Task: estimate the r2SCAN+U result for Nd2MnPdO6 [P21/c] (temperature: 300) (remark: without scattering by spins).
Answer: r2SCAN+U Boltzmann-transport lattice thermal conductivity κl along the highest-κ direction at 300 K 5.11 W/(m·K), average κL at 300 K without isotope scattering (r2SCAN+U, phonon BTE) 4.83 W/(m·K), BTE-calculated LTC along the a axis at 300 K using r2SCAN+U 4.76 W/(m·K), b-axis κL at 300 K from the phonon BTE with r2SCAN+U 4.54 W/(m·K) and lattice thermal conductivity along the c axis at 300 K (BTE, r2SCAN+U) 5.06 W/(m·K)

Q: What does r2SCAN+U give for LaMoO3 [Pnma] (temperature: 300, grain: 50) (remark: without scattering by spins)?
A: The r2SCAN+U Boltzmann-transport lattice thermal conductivity κl along the highest-κ direction at 300 K is 5.37 W/(m·K), the average κL at 300 K without isotope scattering (r2SCAN+U, phonon BTE) is 5.28 W/(m·K), the BTE-calculated LTC along the a axis at 300 K using r2SCAN+U is 5.31 W/(m·K), the b-axis κL at 300 K from the phonon BTE with r2SCAN+U is 5.02 W/(m·K) and the lattice thermal conductivity along the c axis at 300 K (BTE, r2SCAN+U) is 5.37 W/(m·K).

Q: What does r2SCAN+U give for NiTeO4 [P2_1/c] (temperature: 300, grain: 20) (remark: without scattering by spins)?
A: The r2SCAN+U Boltzmann-transport lattice thermal conductivity κl along the highest-κ direction at 300 K is 25.90 W/(m·K), the average κL at 300 K without isotope scattering (r2SCAN+U, phonon BTE) is 20.08 W/(m·K), the BTE-calculated LTC along the a axis at 300 K using r2SCAN+U is 15.87 W/(m·K), the b-axis κL at 300 K from the phonon BTE with r2SCAN+U is 16.92 W/(m·K) and the lattice thermal conductivity along the c axis at 300 K (BTE, r2SCAN+U) is 24.33 W/(m·K).

Q: What does r2SCAN+U give for PdV2O6 [P-1] (temperature: 300)?
A: The r2SCAN+U Boltzmann-transport lattice thermal conductivity κl along the highest-κ direction at 300 K is 10.72 W/(m·K), the average κL at 300 K without isotope scattering (r2SCAN+U, phonon BTE) is 8.12 W/(m·K), the four-phonon contribution to the total scattering rate of heat-carrying phonons at 300 K (BTE, r2SCAN+U) is 6.6 %, the phonon mean free path at 50% cumulative lattice thermal conductivity at 300 K (BTE, r2SCAN+U) is 13.3 nm, the BTE-calculated LTC along the a axis at 300 K using r2SCAN+U is 9.87 W/(m·K) and the b-axis κL at 300 K from the phonon BTE with r2SCAN+U is 8.84 W/(m·K).

Task: estimate the r2SCAN+U result for Gd2Ni2O5 [Cc] (temperature: 300) (remark: without scattering by spins).
Answer: r2SCAN+U Boltzmann-transport lattice thermal conductivity κl along the highest-κ direction at 300 K 4.69 W/(m·K), average κL at 300 K without isotope scattering (r2SCAN+U, phonon BTE) 4.38 W/(m·K), BTE-calculated LTC along the a axis at 300 K using r2SCAN+U 4.66 W/(m·K), b-axis κL at 300 K from the phonon BTE with r2SCAN+U 4.19 W/(m·K) and lattice thermal conductivity along the c axis at 300 K (BTE, r2SCAN+U) 4.20 W/(m·K)

Q: What does r2SCAN+U give for Cu2NiO3 [Pmmn] (temperature: 300, grain: 1) (remark: without scattering by spins)?
A: The r2SCAN+U Boltzmann-transport lattice thermal conductivity κl along the highest-κ direction at 300 K is 25.52 W/(m·K), the average κL at 300 K without isotope scattering (r2SCAN+U, phonon BTE) is 20.80 W/(m·K), the BTE-calculated LTC along the a axis at 300 K using r2SCAN+U is 25.52 W/(m·K), the b-axis κL at 300 K from the phonon BTE with r2SCAN+U is 20.11 W/(m·K) and the lattice thermal conductivity along the c axis at 300 K (BTE, r2SCAN+U) is 15.62 W/(m·K).

Task: estimate the r2SCAN+U result for GaVO4 [Cmcm] (temperature: 300).
Answer: r2SCAN+U Boltzmann-transport lattice thermal conductivity κl along the highest-κ direction at 300 K 15.16 W/(m·K), average κL at 300 K without isotope scattering (r2SCAN+U, phonon BTE) 12.73 W/(m·K), four-phonon contribution to the total scattering rate of heat-carrying phonons at 300 K (BTE, r2SCAN+U) 3.7 %, phonon mean free path at 50% cumulative lattice thermal conductivity at 300 K (BTE, r2SCAN+U) 54.3 nm, BTE-calculated LTC along the a axis at 300 K using r2SCAN+U 15.16 W/(m·K) and b-axis κL at 300 K from the phonon BTE with r2SCAN+U 11.80 W/(m·K)

Q: What does r2SCAN+U+rVV10 give for MnVO4 [Cmcm] (temperature: 300, grain: 50) (remark: without scattering by spins)?
A: The r2SCAN+U Boltzmann-transport lattice thermal conductivity κl along the highest-κ direction at 300 K is 7.44 W/(m·K), the average κL at 300 K without isotope scattering (r2SCAN+U, phonon BTE) is 6.77 W/(m·K), the BTE-calculated LTC along the a axis at 300 K using r2SCAN+U is 7.42 W/(m·K), the b-axis κL at 300 K from the phonon BTE with r2SCAN+U is 5.44 W/(m·K) and the lattice thermal conductivity along the c axis at 300 K (BTE, r2SCAN+U) is 7.44 W/(m·K).

Q: What does r2SCAN+U give for Cu3MgFe2O8 [C2/m] (temperature: 300, grain: 20) (remark: without scattering by electrons or spins)?
A: The r2SCAN+U Boltzmann-transport lattice thermal conductivity κl along the highest-κ direction at 300 K is 17.97 W/(m·K), the average κL at 300 K without isotope scattering (r2SCAN+U, phonon BTE) is 16.52 W/(m·K), the BTE-calculated LTC along the a axis at 300 K using r2SCAN+U is 13.83 W/(m·K), the b-axis κL at 300 K from the phonon BTE with r2SCAN+U is 17.59 W/(m·K) and the lattice thermal conductivity along the c axis at 300 K (BTE, r2SCAN+U) is 17.41 W/(m·K).

Q: What does r2SCAN+U give for Mn2VO5 [Pnma] (temperature: 300, grain: 50) (remark: without scattering by spins)?
A: The r2SCAN+U Boltzmann-transport lattice thermal conductivity κl along the highest-κ direction at 300 K is 3.22 W/(m·K), the average κL at 300 K without isotope scattering (r2SCAN+U, phonon BTE) is 2.63 W/(m·K), the BTE-calculated LTC along the a axis at 300 K using r2SCAN+U is 2.44 W/(m·K), the b-axis κL at 300 K from the phonon BTE with r2SCAN+U is 3.22 W/(m·K) and the lattice thermal conductivity along the c axis at 300 K (BTE, r2SCAN+U) is 2.22 W/(m·K).

Q: What does r2SCAN+U give for Cu6CrO8 [Fm-3m] (temperature: 300) (remark: without scattering by spins)?
A: The r2SCAN+U Boltzmann-transport lattice thermal conductivity κl along the highest-κ direction at 300 K is 11.94 W/(m·K), the average κL at 300 K without isotope scattering (r2SCAN+U, phonon BTE) is 12.32 W/(m·K), the BTE-calculated LTC along the a axis at 300 K using r2SCAN+U is 11.94 W/(m·K), the b-axis κL at 300 K from the phonon BTE with r2SCAN+U is 11.94 W/(m·K) and the lattice thermal conductivity along the c axis at 300 K (BTE, r2SCAN+U) is 11.94 W/(m·K).

Task: estimate the r2SCAN+U+rVV10 result for RhBr3 [Pnma].
Answer: r2SCAN+U Boltzmann-transport lattice thermal conductivity κl along the highest-κ direction at 300 K 14.43 W/(m·K)

Q: What does r2SCAN+U give for Ca2Mn3O8 [C2/m] (temperature: 300) (remark: without scattering by spins)?
A: The r2SCAN+U Boltzmann-transport lattice thermal conductivity κl along the highest-κ direction at 300 K is 21.18 W/(m·K), the average κL at 300 K without isotope scattering (r2SCAN+U, phonon BTE) is 17.59 W/(m·K), the BTE-calculated LTC along the a axis at 300 K using r2SCAN+U is 13.18 W/(m·K), the b-axis κL at 300 K from the phonon BTE with r2SCAN+U is 18.69 W/(m·K) and the lattice thermal conductivity along the c axis at 300 K (BTE, r2SCAN+U) is 21.15 W/(m·K).

Task: estimate the r2SCAN+U+rVV10 result for CaCu2O4 [I4_1/a].
Answer: r2SCAN+U Boltzmann-transport lattice thermal conductivity κl along the highest-κ direction at 300 K 22.28 W/(m·K)

Q: What does r2SCAN+U give for Fe2WO6 [P4_2/mnm] (temperature: 300) (remark: without scattering by spins)?
A: The r2SCAN+U Boltzmann-transport lattice thermal conductivity κl along the highest-κ direction at 300 K is 7.65 W/(m·K), the average κL at 300 K without isotope scattering (r2SCAN+U, phonon BTE) is 7.42 W/(m·K), the BTE-calculated LTC along the a axis at 300 K using r2SCAN+U is 7.65 W/(m·K), the b-axis κL at 300 K from the phonon BTE with r2SCAN+U is 7.65 W/(m·K) and the lattice thermal conductivity along the c axis at 300 K (BTE, r2SCAN+U) is 6.82 W/(m·K).

Task: estimate the r2SCAN+U+rVV10 result for Ba2CuScO4 [P4/mmm].
Answer: r2SCAN+U Boltzmann-transport lattice thermal conductivity κl along the highest-κ direction at 300 K 4.78 W/(m·K)

Q: What does r2SCAN+U give for LiVF3 [R3c] (temperature: 300) (remark: without scattering by spins)?
A: The r2SCAN+U Boltzmann-transport lattice thermal conductivity κl along the highest-κ direction at 300 K is 3.74 W/(m·K), the average κL at 300 K without isotope scattering (r2SCAN+U, phonon BTE) is 3.57 W/(m·K), the BTE-calculated LTC along the a axis at 300 K using r2SCAN+U is 3.46 W/(m·K), the b-axis κL at 300 K from the phonon BTE with r2SCAN+U is 3.46 W/(m·K) and the lattice thermal conductivity along the c axis at 300 K (BTE, r2SCAN+U) is 3.74 W/(m·K).

Task: estimate the r2SCAN+U result for brannerite-type MgV2O6 (temperature: 300).
Answer: r2SCAN+U Boltzmann-transport lattice thermal conductivity κl along the highest-κ direction at 300 K 7.72 W/(m·K), average κL at 300 K without isotope scattering (r2SCAN+U, phonon BTE) 5.43 W/(m·K), four-phonon contribution to the total scattering rate of heat-carrying phonons at 300 K (BTE, r2SCAN+U) 9.2 %, phonon mean free path at 50% cumulative lattice thermal conductivity at 300 K (BTE, r2SCAN+U) 7.3 nm, BTE-calculated LTC along the a axis at 300 K using r2SCAN+U 4.66 W/(m·K) and b-axis κL at 300 K from the phonon BTE with r2SCAN+U 7.72 W/(m·K)

Task: estimate the r2SCAN+U result for spinel Ni2GeO4 (temperature: 300, grain: 1) (remark: without scattering by spins).
Answer: r2SCAN+U Boltzmann-transport lattice thermal conductivity κl along the highest-κ direction at 300 K 37.10 W/(m·K), average κL at 300 K without isotope scattering (r2SCAN+U, phonon BTE) 38.36 W/(m·K), BTE-calculated LTC along the a axis at 300 K using r2SCAN+U 37.10 W/(m·K), b-axis κL at 300 K from the phonon BTE with r2SCAN+U 37.10 W/(m·K) and lattice thermal conductivity along the c axis at 300 K (BTE, r2SCAN+U) 37.10 W/(m·K)

Q: What does r2SCAN+U give for TiVO3 [R-3] (temperature: 300) (remark: without scattering by spins)?
A: The r2SCAN+U Boltzmann-transport lattice thermal conductivity κl along the highest-κ direction at 300 K is 17.47 W/(m·K), the average κL at 300 K without isotope scattering (r2SCAN+U, phonon BTE) is 15.88 W/(m·K), the BTE-calculated LTC along the a axis at 300 K using r2SCAN+U is 14.98 W/(m·K), the b-axis κL at 300 K from the phonon BTE with r2SCAN+U is 14.98 W/(m·K) and the lattice thermal conductivity along the c axis at 300 K (BTE, r2SCAN+U) is 17.47 W/(m·K).

Q: What does r2SCAN+U give for MgVO3 [P-1] (temperature: 300, grain: 50) (remark: without scattering by spins)?
A: The r2SCAN+U Boltzmann-transport lattice thermal conductivity κl along the highest-κ direction at 300 K is 12.77 W/(m·K), the average κL at 300 K without isotope scattering (r2SCAN+U, phonon BTE) is 11.47 W/(m·K), the BTE-calculated LTC along the a axis at 300 K using r2SCAN+U is 10.75 W/(m·K), the b-axis κL at 300 K from the phonon BTE with r2SCAN+U is 11.17 W/(m·K) and the lattice thermal conductivity along the c axis at 300 K (BTE, r2SCAN+U) is 11.10 W/(m·K).

Task: estimate the r2SCAN+U result for In3VO6 [R3] (temperature: 300) (remark: without scattering by spins).
Answer: r2SCAN+U Boltzmann-transport lattice thermal conductivity κl along the highest-κ direction at 300 K 6.95 W/(m·K), average κL at 300 K without isotope scattering (r2SCAN+U, phonon BTE) 6.62 W/(m·K), BTE-calculated LTC along the a axis at 300 K using r2SCAN+U 6.46 W/(m·K), b-axis κL at 300 K from the phonon BTE with r2SCAN+U 6.46 W/(m·K) and lattice thermal conductivity along the c axis at 300 K (BTE, r2SCAN+U) 6.95 W/(m·K)

Q: What does r2SCAN+U+rVV10 give for Ti2GeO6 [P42/mnm] (temperature: 300)?
A: The r2SCAN+U Boltzmann-transport lattice thermal conductivity κl along the highest-κ direction at 300 K is 11.03 W/(m·K), the average κL at 300 K without isotope scattering (r2SCAN+U, phonon BTE) is 10.05 W/(m·K), the four-phonon contribution to the total scattering rate of heat-carrying phonons at 300 K (BTE, r2SCAN+U) is 9.7 %, the phonon mean free path at 50% cumulative lattice thermal conductivity at 300 K (BTE, r2SCAN+U) is 23.0 nm, the BTE-calculated LTC along the a axis at 300 K using r2SCAN+U is 9.34 W/(m·K) and the b-axis κL at 300 K from the phonon BTE with r2SCAN+U is 9.34 W/(m·K).

Q: What does r2SCAN+U give for MgMo2O4 [Fd-3m] (temperature: 300) (remark: without scattering by spins)?
A: The r2SCAN+U Boltzmann-transport lattice thermal conductivity κl along the highest-κ direction at 300 K is 19.01 W/(m·K), the average κL at 300 K without isotope scattering (r2SCAN+U, phonon BTE) is 18.43 W/(m·K), the BTE-calculated LTC along the a axis at 300 K using r2SCAN+U is 16.93 W/(m·K), the b-axis κL at 300 K from the phonon BTE with r2SCAN+U is 16.93 W/(m·K) and the lattice thermal conductivity along the c axis at 300 K (BTE, r2SCAN+U) is 19.01 W/(m·K).

Task: estimate the r2SCAN+U result for alpha-BiFeO3 (temperature: 300) (remark: without scattering by spins).
Answer: r2SCAN+U Boltzmann-transport lattice thermal conductivity κl along the highest-κ direction at 300 K 3.82 W/(m·K), average κL at 300 K without isotope scattering (r2SCAN+U, phonon BTE) 3.77 W/(m·K), BTE-calculated LTC along the a axis at 300 K using r2SCAN+U 3.82 W/(m·K), b-axis κL at 300 K from the phonon BTE with r2SCAN+U 3.82 W/(m·K) and lattice thermal conductivity along the c axis at 300 K (BTE, r2SCAN+U) 3.67 W/(m·K)
Experimentally, it has a thermal conductivity of 2.17 W/(m K) (295 K, optothermal Raman thermometry).

Q: What does r2SCAN+U give for TiV2O4 [Cmmm] (temperature: 300) (remark: without scattering by spins)?
A: The r2SCAN+U Boltzmann-transport lattice thermal conductivity κl along the highest-κ direction at 300 K is 19.09 W/(m·K), the average κL at 300 K without isotope scattering (r2SCAN+U, phonon BTE) is 12.53 W/(m·K), the BTE-calculated LTC along the a axis at 300 K using r2SCAN+U is 10.01 W/(m·K), the b-axis κL at 300 K from the phonon BTE with r2SCAN+U is 8.33 W/(m·K) and the lattice thermal conductivity along the c axis at 300 K (BTE, r2SCAN+U) is 19.09 W/(m·K).

Q: What does r2SCAN+U give for LiNiSnO4 [Imma] (temperature: 300) (remark: without scattering by spins)?
A: The r2SCAN+U Boltzmann-transport lattice thermal conductivity κl along the highest-κ direction at 300 K is 12.57 W/(m·K), the average κL at 300 K without isotope scattering (r2SCAN+U, phonon BTE) is 10.90 W/(m·K), the BTE-calculated LTC along the a axis at 300 K using r2SCAN+U is 12.57 W/(m·K), the b-axis κL at 300 K from the phonon BTE with r2SCAN+U is 10.40 W/(m·K) and the lattice thermal conductivity along the c axis at 300 K (BTE, r2SCAN+U) is 9.02 W/(m·K).

Task: estimate the r2SCAN+U+rVV10 result for TiGeO4 [Cmmm].
Answer: r2SCAN+U Boltzmann-transport lattice thermal conductivity κl along the highest-κ direction at 300 K 33.74 W/(m·K)

Q: What does r2SCAN+U give for spinel ZnFe2O4 [Fd-3m] (temperature: 300) (remark: without scattering by spins)?
A: The r2SCAN+U Boltzmann-transport lattice thermal conductivity κl along the highest-κ direction at 300 K is 19.84 W/(m·K), the average κL at 300 K without isotope scattering (r2SCAN+U, phonon BTE) is 20.07 W/(m·K), the BTE-calculated LTC along the a axis at 300 K using r2SCAN+U is 19.84 W/(m·K), the b-axis κL at 300 K from the phonon BTE with r2SCAN+U is 19.84 W/(m·K) and the lattice thermal conductivity along the c axis at 300 K (BTE, r2SCAN+U) is 19.84 W/(m·K).
In the lab, ZnFe2O4 (Fd-3m) shows a thermal conductivity of 0.04 W/(cm K), or 4 W/(m K) (ceramic, 300 K, sintered at 1300 C, longitudinal heat flow).

Task: estimate the r2SCAN+U result for Li2NiO2F [C2/m] (temperature: 300, grain: 50) (remark: without scattering by spins).
Answer: r2SCAN+U Boltzmann-transport lattice thermal conductivity κl along the highest-κ direction at 300 K 16.34 W/(m·K), average κL at 300 K without isotope scattering (r2SCAN+U, phonon BTE) 9.78 W/(m·K), BTE-calculated LTC along the a axis at 300 K using r2SCAN+U 8.63 W/(m·K), b-axis κL at 300 K from the phonon BTE with r2SCAN+U 16.34 W/(m·K) and lattice thermal conductivity along the c axis at 300 K (BTE, r2SCAN+U) 3.97 W/(m·K)

Task: estimate the r2SCAN+U result for Ga4V2O9 [C2/m] (temperature: 300) (remark: without scattering by spins).
Answer: r2SCAN+U Boltzmann-transport lattice thermal conductivity κl along the highest-κ direction at 300 K 18.71 W/(m·K), average κL at 300 K without isotope scattering (r2SCAN+U, phonon BTE) 14.57 W/(m·K), BTE-calculated LTC along the a axis at 300 K using r2SCAN+U 11.98 W/(m·K), b-axis κL at 300 K from the phonon BTE with r2SCAN+U 18.71 W/(m·K) and lattice thermal conductivity along the c axis at 300 K (BTE, r2SCAN+U) 12.71 W/(m·K)

Q: What does r2SCAN+U+rVV10 give for CuMnCl3 [C2/m] (temperature: 300) (remark: without scattering by spins)?
A: The r2SCAN+U Boltzmann-transport lattice thermal conductivity κl along the highest-κ direction at 300 K is 1.81 W/(m·K), the average κL at 300 K without isotope scattering (r2SCAN+U, phonon BTE) is 1.41 W/(m·K), the BTE-calculated LTC along the a axis at 300 K using r2SCAN+U is 1.81 W/(m·K), the b-axis κL at 300 K from the phonon BTE with r2SCAN+U is 1.74 W/(m·K) and the lattice thermal conductivity along the c axis at 300 K (BTE, r2SCAN+U) is 0.81 W/(m·K).